Calculated properties

When scheelite-type HfSiO$_{4}$ (I4$_{1}$/a) is calculated with CHGNet 0.3.0 (machine-learned potential), the volume is 9.9 Å³/atom. Experiment gives HfSiO4 (I41/amd) a volume of 10.73 Å³/atom (diffraction).
When SrPb$_{3}$ (Pm$\bar{3}$m) is calculated with DFT (PBEsol), the density of states within about 0.4 eV of the Fermi level is 0.405 states/eV per atom.
When a (0001)-oriented film of FeCo$_{2}$ (around 12 Å thick, {111} surface in the parent cubic setting, substitutional Pt on the outermost Co sites) is calculated with DFT-LDA, the density of states within about 0.2 eV of the Fermi level is 0.862 states/eV per atom, the spin polarisation near the Fermi level is -48.97 % and the largest spin moment on one atom is 2.616 μB.
When Ga$_{4}$Al$_{2}$SbP$_{2}$N$_{3}$ (Pm) is calculated with r2SCAN meta-GGA (remark: doubtful: it includes the strain energy of another functional's geometry), the formation energy is -0.36 eV/atom.
When Cd substituting for In (next to 2 Ag and 4 Ni) in Ni5AgIn6 (Pmmm) (8.33% Cd) is calculated with DFT (PBE), the lattice constant a is 4.423 Å, the lattice constant b is 5.465 Å, the lattice constant c is 9.213 Å, the mean distance from the doped site to its 6 nearest neighbours is 2.733 Å and the change in volume per atom is 0.057 %.
When a (11$\bar{2}$0) slab of MnCoPb (P6$_{3}$/mmc) (9.0 Å thick film) is calculated with DFT (PBE), the work function is 4.20 eV.
When a neutral O interstitial in PtPdGe2 (Pmn21) (32-atom cell) is calculated with DFT (PBEsol), the largest shift of a host atom is 0.561 Å.
When a sheet of BiSb3Se2Te4 (Pm) (1 layer) is calculated with PBE+D3(BJ), the formation energy is -0.14 eV/atom.
We ran DFT (PBEsol) on the (010) surface of InGaAlAs3 (Imm2) (8.2 Å film) and found that its electron affinity is 4.10 eV.
We ran PET-OMAD-S (machine-learned potential) on ZrSn$_{2}$ (Fddd) and found that its volume is 22.1 Å³/atom.
When a (110) slab of chalcopyrite AgGaS$_{2}$ (4.1 Å thick film) is calculated with PBE+D3 (remark: doubtful: it includes the strain energy of another functional's geometry), the surface energy is 0.60 J/m2.
We ran DFT (PBEsol) on InGa$_{2}$Al$_{3}$As$_{4}$P$_{2}$ (P1) and found that its mean distance from As to its 4 nearest neighbours is 2.482 Å.
When ZnCdBi$_{4}$O$_{12}$ (Pm) is calculated with MACE-MPA-0+D3(BJ) (machine-learned potential), the transverse speed of sound in a polycrystal is 2.226 km/s and the elastic Debye temperature is 306.6 K.
When a (0001) slab of dhcp Al (P6$_{3}$/mmc) (6.9 Å thick film) is calculated with rSCAN, the calculated band gap is 0.00 eV. Experimentally, bulk Al (phase not stated) has a band gap of 0 eV (a metal, no gap).
We ran PBE+D3 on a (010) slab of ordered Sn$_{0.25}$Si$_{0.25}$Ge$_{0.5}$ (Fmm2) (4.9-Å-thick slab passivated with hydrogen) (remark: doubtful: it includes the strain energy of another functional's geometry) and found that its surface energy relative to the bulk and H2 molecules is 0.558 J/m².
We ran PBE+D3(BJ) on Bi$_{2}$InSbS$_{2}$Te$_{4}$ (Pm) and found that its mean spacing of the layers is 9.672 Å.